First-principles data

Within DFT-PBE, Fe$_3$CoB$_4$ [Pm] (+1.5% [010] uniaxial strain) is found to have a calculated band gap of 0.00 eV. Within GW (G₀W₀@PBEsol), Ba$_2$LaNbO$_6$ [C2/m] is found to have a calculated band gap of 4.52 eV. Within mBJ, ordered Si$_{1.5}$Ge$_{1.5}$N$_4$ [Pm] is found to have a calculated band gap of 4.43 eV. zinc-blende InAs [F$\bar{4}$3m] (biaxially strained by -3% in the (001) plane, cell otherwise fixed) was studied in DFT-HSE06, where its calculated band gap equals 0.75 eV. When unstrained InAs (cubic, F-43m) is measured, the band gap is 0.36 eV (300 K). Within TASK, ordered Ga$_{0.75}$Al$_{0.25}$N [P$\bar{4}$3m] (+2% isotropic strain within the (110) plane) is found to have a calculated band gap of 3.36 eV. Experiment gives Ga0.75Al0.25N (alloy, amorphous) an optical gap of 4.1 eV (film, from transmission cutoff near 300 nm, UV-visible transmission). Within rev-vdW-DF2, MgCu$_3$O$_4$ [Amm2] is found to have a calculated band gap of 0.00 eV. Within HSE06@PBE, Ba$_2$PbSn$_3$O$_9$ [P4/mmm] (+3.6% shear deformation between [100] and [001]) is found to have a calculated band gap of 2.28 eV. Within GW (G₀W₀@PBE), GaAl3O6 [R-3] (+2% biaxial strain in the (0001) plane) is found to have a calculated band gap of 6.76 eV. As measured, GaAl3O6 (alloy, R-3c) has a band gap of 7.88 eV (film, XPS energy-loss onset). Within DFT-PBE, ordered Sn$_{0.25}$Ge$_{0.125}$Si$_{0.625}$ [Pm] (+1.5% isotropic strain within the (100) plane) is found to have a calculated band gap of 0.00 eV. Within rev-vdW-DF2, NbWAsP3 [Cm] (-1.2% biaxial strain in the (001) plane) is found to have a calculated band gap of 0.00 eV. Within DFT-PBE, ZB GaAs (biaxially strained by +2.4% in the (110) plane, cell otherwise fixed) is found to have a calculated band gap of 0.00 eV. Experimentally, unstrained GaAs (cubic, F-43m) has a band gap of 1.4 eV (298 K). Li$_2$CoMn$_3$O$_8$ [R$\bar{3}$m] was studied in DFT-HSE06, where its calculated band gap equals 0.00 eV. SiSe$_2$ [C2] was studied in DFT-PBEsol, where its calculated band gap equals 1.38 eV. As measured, SiSe2 (phase not stated) has a band gap of 2.4 eV. Sn4Ge4Te9S3 [P1] (-1.5% uniaxial strain along [100]) was studied in HSE06@PBE, where its calculated band gap equals 0.72 eV. ordered In$_{0.5}$Ga$_{0.5}$Se$_{0.75}$Te$_{0.25}$ [P3m1] was studied in r2SCAN+D4, where its calculated band gap equals 0.22 eV. Within DFT-PBEsol, Mo$_2$GaC MAX phase [P6$_3$/mmc] (-0.75% isotropic strain within the (0001) plane) is found to have a calculated band gap of 0.00 eV. In the lab, unstrained Mo2GaC (P63/mmc) shows a band gap of 0 eV (a metal, no gap).